Calculated properties

Compound; Space group; System; Functional; Remark; Result; measured
Fe6GaTl; P4/mmm, #123; +1.5% biaxial strain in the (001) plane; LDA; -; total magnetic moment per atom 1.70 Bohr magnetons per atom; -
ordered Mg0.2Zn0.8S0.8Te0.2; Imm2, #44; -; PET-OMat-S (machine-learned potential); without LO-TO splitting; highest Γ-point phonon frequency 357 cm^-1; -
ZrIr2Pt; P4/mmm, #123; -; OFR2; -; theoretical energy band gap 0.00 eV; -
C14H16N2O6; P-1, #2; at 8 GPa; r2SCAN+D3(BJ)-ATM; -; cell volume per atom 6.8 Å^3/atom; C14H16N2O6 (P-1) at ambient pressure: volume = 9.51 Å³/atom (298 K, diffraction)
MnH2; I4/mmm, #139; -; PBEsol; "not the ground state; doubtful"; "magnetocrystalline anisotropy K per atom (K > 0 for an easy axis) -0.158 meV/atom; Ku -4.455 MJ/m³"; -
CdAlSbS; R3m, #160; -; r2SCAN; -; cell volume per atom 27.4 Å^3/atom; -
ordered ScSe0.2S0.8; R-3m, #166; -; LDA; -; theoretical energy band gap 0.00 eV; -
SnZn4S3Se2; Imm2, #44; -; vdW-DF2; -; average electron effective mass 0.55 m₀; -
anhydrous phase B (Mg14Si5O24); -; -1% biaxial strain in the (001) plane; AM05; -; "E(ε) − E(0) 2.014 meV/atom; direction-averaged in-plane stress σip (positive for tension) -3.290 GPa"; -
HfPd6Ag; Cmmm, #65; P4/mmm order; BEEF-vdW; -; density of states N(E) averaged over approximately EF ± 0.4 eV 0.786 states/eV per atom; -
O; C2/m, #12; -; PBEsol+D3(BJ); doubtful; average electron effective mass 1.47 m₀; -
In4NSb3; I222, #23; at 2 GPa; r2SCAN; doubtful: it relaxed to a cell whose proportions differ from the given one's by over 8%; theoretical energy band gap 0.00 eV; -
C6H2F4O2; P2_1/c, #14; at 1 GPa; r2SCAN+D3(BJ); -; cell volume per atom 9.8 Å^3/atom; -
C14H22Cl2Cu2N4O2; P-1; -; PET-OMat-S+D3(BJ) (machine-learned potential); -; cell volume per atom 9.4 Å^3/atom; volume = 9.98 Å³/atom (293 K, diffraction)
Al3B2Sb5; I-4m2, #119; -1.5% biaxial strain in the (001) plane; PET-MAD-S 1.6+D3(BJ) (machine-learned potential); -; "E(ε) − E(0) 3.977 meV/atom; direction-averaged in-plane stress σip (positive for tension) -1.778 GPa"; -
Al2GaSb2As; I4mm, #107; -; HSE06; doubtful: it includes the strain energy of another functional's geometry; ΔEf -0.02 eV atom⁻¹; -
SrAuIn; Pnma, #62; -; HSE06; -; ΔEf -0.67 eV atom⁻¹; -
ordered Hf0.25Zr0.75Se3; Cm, #8; +3% uniaxial strain along [010]; HSE06+D3; -; "unit-cell parameter a 10.73 Å; b 7.700 Å; c-axis lattice parameter 10.36 Å; theoretical density 5.933 g cm⁻³; avg. NN distance rNN 2.531 Å; minimum first-shell distance around Se 2.328 Å"; -
CaCu2GeSe4; I-4, #82; -; PBEsol; doubtful: the gap is so narrow that the bands may be inverted; hole conductivity effective mass (directional harmonic mean) 0.222 m₀; -
Er2CF2; P-3m1, #164; -; r2SCAN; -; total magnetic moment per atom 1.20 Bohr magnetons per atom; -
NbW5Mo; Fmm2, #42; +2% biaxial strain in the (010) plane; r2SCAN; -; "maximum distance from W to its first-shell neighbors 3.255 Å; lattice strain perpendicular to the (010) planes -1.632 %"; -
BaMgAg2Nb2O8; P-3, #147; -; r2SCAN; -; "elastic constant C33 134.3 GPa; elastic constant C44 30.34 GPa; Poisson's ratio (Hill) 0.337; speed of sound (longitudinal, polycrystalline) 4.869 km/s; vt (polycrystal) 2.416 km/s; Debye temperature (elastic) 330.2 K"; -
ferberite (FeWO4); P2/c, #13; +2.25% biaxial strain in the (001) plane, other dimensions held; MVS; -; "density of states N(E) averaged over approximately EF ± 0.4 eV 0.456 states/eV per atom; degree of spin polarisation around EF -99.42 %; max. atomic spin moment ms 3.764 μ_B"; FeWO4 (P2/c): ordered moment = 4.75 μB (for Fe, at 30 K, by neutron diffraction, on a powder)
ordered Hf0.5Ti0.5SnS4; C2/m, #12; +3.6% biaxial strain in the (001) plane; HSE06; -; cell volume per atom 23.9 Å^3/atom; -
Zr3MoC4; R-3m; -; r2SCAN; -; "theoretical density 7.062 g cm⁻³; avg. NN distance rNN 2.295 Å; unit-cell parameter a 3.265 Å; c-axis lattice parameter 31.92 Å; average Zr-site bond length (6 nearest neighbors) 2.333 Å"; -
ScSb3Se4Te2; -; freestanding sheet, +3% uniaxial strain in its plane, at right angles to a shortest lattice vector; r2SCAN; -; average electron effective mass 0.21 m₀; -
TaGe; F-43m, #216; -; revTPSS; doubtful: it includes the strain energy of another functional's geometry; ΔEf 1.14 eV atom⁻¹; -
NpMn2; Fd-3m; -; LDA; -; theoretical energy band gap 0.00 eV; -
AgSeO3; P2_1/m, #11; -; PBEsol; doubtful; "orientationally averaged electronic relative permittivity εr,∞ 8.217; long-wavelength index of refraction (isotropic average) 2.866"; -
TiPt2CoGe2; P-6m2, #187; at 6 GPa; r2SCAN; -; total magnetic moment per atom 0.35 Bohr magnetons per atom; -
Mg2NiCd; Fm-3m, #225; -; HSE12s; -; theoretical energy band gap 0.00 eV; -
Au3Cu2; P-3m1, #164; -; EAM (force field); -; cell volume per atom 15.9 Å^3/atom; -